Calculated properties

formula; symmetry; system; theory; volume per atom [Å³/atom]; experimental value
SrO; #194; -; DFT (r2SCAN); 17.0; SrO (Fm-3m): volume = 14.99 Å³/atom (diffraction)
ordered CdSe0.5Te0.5; #166; -; DFT-PBEsol; 24.7; -
ordered Ga0.5Al0.5N; #156; -; PBE+D3(BJ); 11.0; -
Y3TiO6; #189; biaxially strained by +0.75% in the (0001) plane; DFT (r2SCAN); 17.3; -